Simulation summary

- AlN (F-43m, cubic), uniaxially strained by +4.5% along [001]: DD-RSH-CAM calculated Eg (direct) 5.998 eV; vs experiment: AlN (F-43m): smallest direct gap 5.93 eV (film, spectroscopic ellipsometry)
- Al2CuRh (P6_3mc, hexagonal): PBEsol bulk modulus 149 GPa
- ScSnIO6 (P312): PBEsol elastic modulus C33 92.15 GPa, elastic modulus C44 33.27 GPa, Voigt-Reuss-Hill Poisson ratio ν_VRH 0.337, polycrystalline P-wave velocity 5.125 km/s, polycrystalline transverse sound velocity 2.543 km/s, Debye characteristic temperature from elastic data 352.0 K
- AuBr (Cmme, orthorhombic): DD-RSH-CAM calculated Eg (direct) 3.430 eV
- O2SrV (R-3m, rhombohedral), constrained to the CaVO2 lattice: MS-B86bl total magnetic moment per atom 0.74 μB/atom
- CuRuTa (I4mm, tetragonal): r2SCAN room-temperature resistivity 24.2 μΩ-cm
- AsIn4N2P (P3m1, trigonal): r2SCAN unit cell dimension a 3.874 angstrom, lattice constant c 12.82 angstrom, D_calc 5.908 g/cm³, nearest-neighbor distance averaged over all atoms 2.313 angstrom
- La2Zn (C2/c, monoclinic): optB88-vdW (remark: doubtful: it includes the strain energy of another functional's geometry) formation energy per atom -0.13 eV atom⁻¹
- MoN6Nb5 (P-6m2, hexagonal): r2SCAN average volume per atom 10.6 Å³/atom
- Au2Al2SeS3 (P1): PBEsol+D3 average electron effective mass 0.26 m_0
- Pb4SSe3 (Pmmm): HSE06 formation energy per atom -0.59 eV atom⁻¹
- AlGaN3Sc (P3m1, trigonal), (0001) biaxial strain, ε = +0.75%: PET-MAD-S 1.6 (machine-learned potential) average volume per atom 9.7 Å³/atom
- Al2Co6InZr3 (Immm, orthorhombic): PET-OMat-S (machine-learned potential) formation energy per atom -0.45 eV atom⁻¹
- CdHgMgTe4Zn (Pm, monoclinic): HSE12 average electron effective mass 0.12 m_0
- FeB-type LaSi (Pnma): PBEsol room-temperature resistivity 59.8 μΩ-cm; vs experiment: resistivity 340 μΩ cm (293 K)
- AgAuC2Ir2Lu4 (I4/mmm, tetragonal), [100], [001] shear strain component = +3.38%: MACE-MPA-0 (machine-learned potential) (remark: without LO-TO splitting) maximum zone-center phonon frequency (no LO-TO splitting) 906 cm⁻¹
- CoPtTiW (Pmmm, orthorhombic): r2SCAN calculated Eg 0.00 eV
- C6NbSi5 (P3m1, trigonal): PET-OMAD-S (machine-learned potential) elastic modulus C11 407.2 GPa, elastic modulus C12 104.8 GPa, elastic modulus C13 96.13 GPa, elastic modulus C33 458.8 GPa, elastic modulus C44 -366.5 GPa
- Si2TiZr (Amm2, orthorhombic): PBEsol (remark: doubtful: it relaxed to a cell whose proportions differ from the given one's by over 8%) N(E) within ~0.4 eV of EF 0.411 states/eV per atom, highest phonon frequency at q = 0 for the cell used in the calculation 460.4 cm⁻¹, alloy formation enthalpy from the Cmcm parent compounds ZrSi and TiSi 39.94 meV atom⁻¹
- Sr3Fe2O5 (Immm), at 4 GPa: HSE06 (remark: doubtful) calculated Eg 1.00 eV
- BaHfO9Sn2Sr2 (P3m1, trigonal): HSE06 calculated Eg (direct) 4.937 eV
- Ge4HfZr3 (Cm, monoclinic): r2SCAN N(E) within ~0.4 eV of EF 0.359 states/eV per atom, highest phonon frequency at q = 0 for the cell used in the calculation 260.1 cm⁻¹, alloy formation enthalpy from the Cmcm parent compounds ZrGe and HfGe 0.732 meV atom⁻¹
- AgAlCd2Te4 (I-42m, tetragonal): PBEsol elastic modulus C13 39.14 GPa, elastic modulus C33 57.02 GPa, elastic modulus C44 21.40 GPa, Voigt-Reuss-Hill Poisson ratio ν_VRH 0.346, polycrystalline P-wave velocity 3.424 km/s, polycrystalline transverse sound velocity 1.661 km/s
- VNbWC3 (I4mm): r2SCAN+SOC average volume per atom 10.3 Å³/atom